Computed values

Task: estimate the r2SCAN+rVV10 result for TiMn5Ga3Sn [R3m].
Answer: density 7.17 g/cm³, cohesive energy 3.68 eV/atom and states at Fermi level 0.39 per eV per atom

Task: estimate the r2SCAN meta-GGA result for SrHfO3 [R-3c].
Answer: formation energy -3.65 eV/atom
Experiment gives SrHfO3 (monoclinic) a formation enthalpy of -1827 kJ/mol.

Task: estimate the r2SCAN meta-GGA result for tetragonal NaSrSb (sodium strontium antimonide) [P4/nmm].
Answer: volume 32.3 Å³/atom

Task: estimate the DFT (PBE) result for orthorhombic Cr2SbPSe6 [Pmn2_1].
Answer: calculated band gap 0.46 eV

Task: estimate the r2SCAN meta-GGA result for PmAg5Zn [P42/mmc].
Answer: volume 19.1 Å³/atom

Task: estimate the r2SCAN+rVV10 result for monoclinic BiHgAuS3 (bismuth mercury gold sulfide) [Cc].
Answer: magnetic moment 0.00 μB/atom

Q: What does HSE06 hybrid DFT give for Cs2TeO3 [P-3]?
A: The calculated band gap is 4.73 eV.

Q: What does r2SCAN meta-GGA give for CsBaRuO4 [P4/nmm]?
A: The magnetic moment is 0.00 μB/atom.

Task: estimate the r2SCAN meta-GGA result for tetragonal Na2CuF6 (sodium copper fluoride) [P4_2/mnm].
Answer: density 3.16 g/cm³, energy above competing phases 26 meV/atom and cohesive energy 3.36 eV/atom

Task: estimate the r2SCAN meta-GGA result for rhombohedral Mn2O3 (manganese oxide) [R-3].
Answer: calculated least direct gap 1.07 eV
When Mn2O3 (ζ, perovskite, P-1) is measured, the band gap is 0.45 eV (direct).

Task: estimate the r2SCAN+U+rVV10 result for trigonal VO (vanadium oxide) [P3m1].
Answer: volume 10.2 Å³/atom
As measured, VO (Fm-3m) has a volume of 8.57 Å³/atom (diffraction).

Q: What does r2SCAN meta-GGA give for monoclinic NiFeF5 (nickel iron fluoride) [C2/m]?
A: The density is 4.21 g/cm³ and the cohesive energy is 4.36 eV/atom.

Task: estimate the r2SCAN meta-GGA result for tetragonal Mn4CN2 [P4/mmm].
Answer: magnetic moment 0.04 μB/atom

Task: estimate the DFT (PBE) result for schreibersite (Fe2NiP).
Answer: largest atomic moment 2.23 μB, magnetisation 1.00 T, size of the spin polarisation at Fermi level 31 % and lead of parallel spins over the best other order 41.6 meV per magnetic atom

Task: estimate the r2SCAN+rVV10 result for half-Heusler YPdBi [F-43m].
Answer: calculated least direct gap 0.23 eV
Experiment gives YPdBi (F-43m) a band gap of 0.1 eV (4.6 K, scanning tunnelling spectroscopy).

Task: estimate the r2SCAN meta-GGA result for ZrNbBe4 [F-43m].
Answer: volume 12.4 Å³/atom